We ran r2SCAN+D3(BJ)+SOC on ZrTa2WC4 (space group C2/m, #12) and found that its density of states within about 0.2 eV of the Fermi level is 0.353 states/eV per atom.

When MoSi2 (space group P4/mmm, #123) is calculated with HSE, the density of states within about 0.2 eV of the Fermi level is 0.237 states/eV per atom and the mean Fermi velocity is 4.644 10⁵ m/s.

When 1T-VS2 (space group P-3m1, #164) (external pressure of 6 GPa) is calculated with LDA (VWN), the density of states within about 0.2 eV of the Fermi level is 0.681 states/eV per atom and the mean Fermi velocity is 3.433 10⁵ m/s.

When TiC (space group P6_3/mmc, #194) (external pressure of 6 GPa) is calculated with SCAN, the density of states within about 0.2 eV of the Fermi level is 0.236 states/eV per atom and the mean Fermi velocity is 4.505 10⁵ m/s.

We ran N12 on La2CoFeSi4 (space group Amm2, #38) and found that its density of states within about 0.2 eV of the Fermi level is 0.509 states/eV per atom.

When GaCoF6 (space group R-3) (+1.5% uniaxial strain along [0001], other dimensions held) is calculated with GGA-PBEsol, the density of states within about 0.2 eV of the Fermi level is 0.769 states/eV per atom, the spin polarisation near the Fermi level is -100 %, the largest spin moment on one atom is 3.111 μB, the energy relative to the unstrained cell is 0.540 meV/atom and the uniaxial stress, positive in tension is 1.796 GPa.

We ran r²SCAN on W2CoPt (space group Pmmm, #47) and found that its density of states within about 0.2 eV of the Fermi level is 0.594 states/eV per atom, its mean Fermi velocity is 4.371 10⁵ m/s, its spin polarisation near the Fermi level is 6.42 %, its shear modulus (Hill average) is 119.7 GPa, its Young's modulus (Hill average) is 313.9 GPa and its largest spin moment on one atom is 1.256 μB.

When HfVSi (space group P-62m, #189) is calculated with LDA, the density of states within about 0.2 eV of the Fermi level is 1.168 states/eV per atom, the spin polarisation near the Fermi level is 29.29 % and the largest spin moment on one atom is 0.362 μB.

When Pb3SeTe2 (space group Cmmm, #65) (external pressure of 2 GPa) is calculated with TASK, the density of states within about 0.2 eV of the Fermi level is 0.298 states/eV per atom.

We ran GGA-PBEsol on Sc2CoGaGe (space group C2/m, #12) (-3% [100] uniaxial strain) and found that its density of states within about 0.2 eV of the Fermi level is 0.667 states/eV per atom, its energy relative to the unstrained cell is 7.025 meV/atom and its uniaxial stress, positive in tension is -4.567 GPa.

We ran LDA on Mn2AlB2 MAB phase (space group Cmmm, #65) (+1.2% (100) biaxial strain) and found that its density of states within about 0.2 eV of the Fermi level is 0.551 states/eV per atom, its spin polarisation near the Fermi level is 35.92 % and its largest spin moment on one atom is 0.482 μB. In experiments on unstrained Mn2AlB2 (Cmmm), the ordered moment is 0.71 μB (for Mn, at 1.6 K, by neutron diffraction).

We ran HSE on SrMnPb (space group P4/nmm) (on the lattice of SrMnGe) and found that its density of states within about 0.2 eV of the Fermi level is 0.453 states/eV per atom, its spin polarisation near the Fermi level is -32.62 % and its largest spin moment on one atom is 4.147 μB.

We ran GGA-PBEsol on B2 RhAl (space group Pm-3m, #221) (-0.75% (001) biaxial strain) and found that its density of states within about 0.2 eV of the Fermi level is 0.315 states/eV per atom, its mean Fermi velocity is 5.223 10⁵ m/s, its energy relative to the unstrained cell is 1.638 meV/atom and its mean in-plane stress, positive in tension is -2.407 GPa.

We ran r²SCAN on TiNb3W3Al (space group R3, #146) (-0.75% [11-20] uniaxial strain) and found that its density of states within about 0.2 eV of the Fermi level is 0.555 states/eV per atom, its energy relative to the unstrained cell is 0.755 meV/atom and its uniaxial stress, positive in tension is -1.971 GPa.

When Ti2Cu3 (space group P4/nmm, #129) ((001)-plane biaxial strain: +3.6%, cell clamped out of plane) is calculated with HSE, the density of states within about 0.2 eV of the Fermi level is 0.326 states/eV per atom, the spin polarisation near the Fermi level is -0.67 %, the largest spin moment on one atom is 0.510 μB, the energy relative to the unstrained cell is 32.19 meV/atom and the mean in-plane stress, positive in tension is 9.461 GPa.

We ran GGA-PBEsol on Au (space group Im-3m, #229) and found that its density of states within about 0.2 eV of the Fermi level is 0.278 states/eV per atom and its mean Fermi velocity is 14.06 10⁵ m/s.

We ran LDA on ScPdCu3Ni (space group R3m, #160) (+1.5% (0001) biaxial strain) and found that its density of states within about 0.2 eV of the Fermi level is 0.469 states/eV per atom.

We ran GGA-PBEsol on AgSbTe2 (space group Cmmm, #65) and found that its density of states within about 0.2 eV of the Fermi level is 0.410 states/eV per atom, its mean Fermi velocity is 8.018 10⁵ m/s and its energy relative to the Amm2 structure is 6.75 meV/atom.

When Ti4MoGeSi2 (space group Imm2, #44) (-1.2% (001) biaxial strain) is calculated with HSE, the density of states within about 0.2 eV of the Fermi level is 0.461 states/eV per atom, the energy relative to the unstrained cell is 2.771 meV/atom and the mean in-plane stress, positive in tension is -2.336 GPa.

We ran PBEsol+SOC on CuPo (space group F-43m, #216) and found that its density of states within about 0.2 eV of the Fermi level is 0.587 states/eV per atom and its mean Fermi velocity is 5.997 10⁵ m/s.

We ran GGA-PBEsol on In2N (space group P6_3mc, #186) and found that its density of states within about 0.2 eV of the Fermi level is 0.250 states/eV per atom.

We ran MS1 on WC-type MoP (-2% (11-20) biaxial strain) and found that its density of states within about 0.2 eV of the Fermi level is 0.381 states/eV per atom, its mean Fermi velocity is 6.308 10⁵ m/s, its energy relative to the unstrained cell is 17.88 meV/atom and its mean in-plane stress, positive in tension is -9.886 GPa.

We ran r²SCAN on Hf4C3N (space group Cmmm, #65) and found that its density of states within about 0.2 eV of the Fermi level is 0.146 states/eV per atom, its shear modulus (Hill average) is 210.0 GPa, its Young's modulus (Hill average) is 497.8 GPa, its Poisson's ratio (Hill average) is 0.185, its longitudinal speed of sound in a polycrystal is 6.468 km/s and its transverse speed of sound in a polycrystal is 4.020 km/s.

When TiSnS2Se2 (space group P-3m1, #164) is calculated with r2SCAN-L, the density of states within about 0.2 eV of the Fermi level is 0.111 states/eV per atom.

We ran r²SCAN on Ca2MgAu2 (space group Immm, #71) and found that its density of states within about 0.2 eV of the Fermi level is 0.501 states/eV per atom, its shear modulus (Hill average) is 21.09 GPa, its Young's modulus (Hill average) is 56.00 GPa, its Poisson's ratio (Hill average) is 0.327, its longitudinal speed of sound in a polycrystal is 3.479 km/s and its transverse speed of sound in a polycrystal is 1.763 km/s.

When Al3B2N3As2 (space group R3m, #160) is calculated with r²SCAN, the density of states within about 0.2 eV of the Fermi level is 0.128 states/eV per atom.

When CoNiInSb (space group Pmn2_1, #31) is calculated with TM, the density of states within about 0.2 eV of the Fermi level is 0.637 states/eV per atom.

We ran r²SCAN on Co2TaAl (space group P4/mmm, #123) and found that its density of states within about 0.2 eV of the Fermi level is 0.647 states/eV per atom, its mean Fermi velocity is 4.127 10⁵ m/s, its shear modulus (Hill average) is 103.9 GPa, its Young's modulus (Hill average) is 269.1 GPa, its elastic constant C11 is 343.6 GPa and its elastic constant C12 is 156.7 GPa.

When SrAgSb (space group P-6m2, #187) is calculated with WC, the density of states within about 0.2 eV of the Fermi level is 0.162 states/eV per atom.

We ran LDA on CePt (space group R-3m, #166) and found that its density of states within about 0.2 eV of the Fermi level is 1.538 states/eV per atom and its mean Fermi velocity is 3.542 10⁵ m/s.

When C11b MoGe2 (-0.8% [110] uniaxial strain) is calculated with TM, the density of states within about 0.2 eV of the Fermi level is 0.204 states/eV per atom, the mean Fermi velocity is 4.172 10⁵ m/s, the energy relative to the unstrained cell is 1.381 meV/atom and the uniaxial stress, positive in tension is -3.317 GPa.

When IrNiCuAl (space group Pmmm) is calculated with WC, the density of states within about 0.2 eV of the Fermi level is 0.799 states/eV per atom and the mean Fermi velocity is 3.109 10⁵ m/s.